DFT results

| crystal | space group | case | theory | remark | result | experiment |
|---|---|---|---|---|---|---|
| Al4 Ni1 | I4/m | +2.4% biaxial strain in the (001) plane | hybrid DFT (HSE06) | - | density of states within about 0.2 eV of the Fermi level 0.331 states/eV per atom; energy relative to the unstrained cell 8.966 meV/atom; mean in-plane stress, positive in tension 4.059 GPa | - |
| O4 Ta1 Y1 | P-4m2 | at 10 GPa | SevenNet-0 (machine-learned potential) | - | volume 11 Å³ per atom | O4 Ta1 Y1 (P2/c) at ambient pressure: volume = 12.25 Å³/atom (diffraction) |
| Al1 Cd4 Hf5 | P4/mmm | - | DFT (r2SCAN) | - | density of states within about 0.2 eV of the Fermi level 0.828 states/eV per atom | - |
| In1 Ni2 Pd1 Sb1 | P3m1 | - | DFT-LDA | - | density of states within about 0.2 eV of the Fermi level 0.510 states/eV per atom | - |
| Cl3 Ti1 | - | atomically thin sheet, +2% uniaxial strain along a shortest lattice vector | DFT (r2SCAN) | - | ionization potential 5.4 eV | - |
| C3HClS3 | P2_1/c | - | r²SCAN+D3(BJ) | - | lattice constant a 3.988 Å; lattice constant b 10.61 Å; lattice constant c 13.53 Å; density 1.966 g/cm³; mean distance to the nearest neighbour 1.497 Å; β of the conventional cell 95.30 ° | - |
| Ca1 Ir1 S6 Sr2 | P2_1/c | - | PET-OMat-S (machine-learned potential) | - | shear modulus (Hill average) 19.26 GPa; Young's modulus (Hill average) 51.18 GPa; Poisson's ratio (Hill average) 0.329; longitudinal speed of sound in a polycrystal 4.175 km/s; transverse speed of sound in a polycrystal 2.109 km/s; elastic Debye temperature 247.5 K | - |
| tetragonal U3Si | - | - | DFT (PBEsol) | - | volume 18 Å³ per atom | volume = 19.77 Å³/atom (diffraction) |
| Mg2 Sc2 Ti1 | I4/mmm | - | DFT (PBEsol) | - | bulk modulus 56 GPa | - |
| BaCu3O4 | Pm-3n | - | SevenNet-l3i5 (machine-learned potential) | - | lowest optical phonon at the zone centre (negative if imaginary) 80.76 cm⁻¹ | - |
| C6H2B2Cl2S4 | P-1 | at 2 GPa | rVV10 | doubtful | mean electron mass 2.84 electron masses | - |
| VTiMoS6 | P3m1 | - | HSE06+D3(BJ) | - | energy of formation -1.2 eV per atom | - |
| C7H4Br2Se | P21/m | - | rVV10 | doubtful | hole mass (harmonic mean over directions) 2.502 m_e | - |
| Cu3 P2 Sc1 | P-3m1 | on the lattice of YCu3P2 | hybrid DFT (HSE06) | - | computed band gap 0.0 eV | - |
| H6 Na1 O6 P1 | P2_12_12_1 | - | DFT (PBEsol) | - | computed band gap 5.4 eV | - |
| Cr1 P1 Ru1 | Pnma | - | DFT (PBEsol) | - | largest spin moment on one atom 2.347 μB; median energy of the optical transitions 1.467 eV | - |
| Al4 Cu3 Ir1 | Cmmm | - | DFT (PBEsol) | - | energy of formation -0.4 eV per atom | - |
| C10H6Cl2N2O4 | P-1 | -1% biaxial strain in the (001) plane | rVV10 | - | computed band gap 1.2 eV | - |
| Bi2 Ga1 Sb1 Se6 | R3m | - | HSE06+D3(BJ) | - | computed smallest direct gap 0.686 eV | - |
| Ge2 Si7 Sn3 | P3m1 | - | PET-OMat-S (machine-learned potential) | without LO-TO splitting | top optical phonon 454 cm⁻¹ | - |
| ordered NiGe0.4Si0.6 | P2/m | - | DFT (PBEsol) | - | density of states within about 0.2 eV of the Fermi level 0.409 states/eV per atom | - |
| Cu4 Ru1 Ta1 | F-43m | - | hybrid DFT (HSE06) | - | volume 13 Å³ per atom | - |
| Mg2 S2 Sn1 Te1 | P3m1 | - | DFT (r2SCAN) | - | volume 23 Å³ per atom | - |
| Co1 Na2 Se4 Sn1 | I-4 | - | hybrid DFT (HSE06) | - | computed band gap 2.3 eV | - |
| F3 Ge1 I1 | Cmc2_1 | at 3 GPa | optB88-vdW | - | mean electron mass 0.48 electron masses | - |
| Al2 Co1 Cu2 | Imm2 | - | PET-OMat-S (machine-learned potential) | - | energy of formation -0.2 eV per atom | - |
| Ba2 Pd1 Rh1 Sn4 | Amm2 | - | DFT (r2SCAN) | - | energy of formation -0.7 eV per atom | - |
| In2 La1 Pd1 Pt1 | P4/nmm | +1.5% shear strain between [110] and [001] | DFT (PBEsol) | doubtful | density of states within about 0.2 eV of the Fermi level 0.685 states/eV per atom | - |
| Al2 B1 N2 Sb1 | P3m1 | - | rev-vdW-DF2 | - | computed band gap 0.0 eV | - |
| PdRu5Ge3 | Amm2 | on the lattice of PdPt5Ge3 | hybrid DFT (HSE06) | - | density of states within about 0.2 eV of the Fermi level 0.387 states/eV per atom; spin polarisation near the Fermi level -13.76 %; largest spin moment on one atom 2.098 μB | - |
| Ge5Si4C | Imm2 | -1.5% biaxial strain in the (001) plane | DFT (r2SCAN) | - | lattice constant a 3.701 Å; lattice constant b 3.745 Å; lattice constant c 27.14 Å; density 4.303 g/cm³; mean distance to the nearest neighbour 2.273 Å; shortest distance from Ge to its first shell of neighbours 2.166 Å | - |
| At1 I7 Zn4 | Cm | - | HSE12 | - | computed smallest direct gap 2.665 eV | - |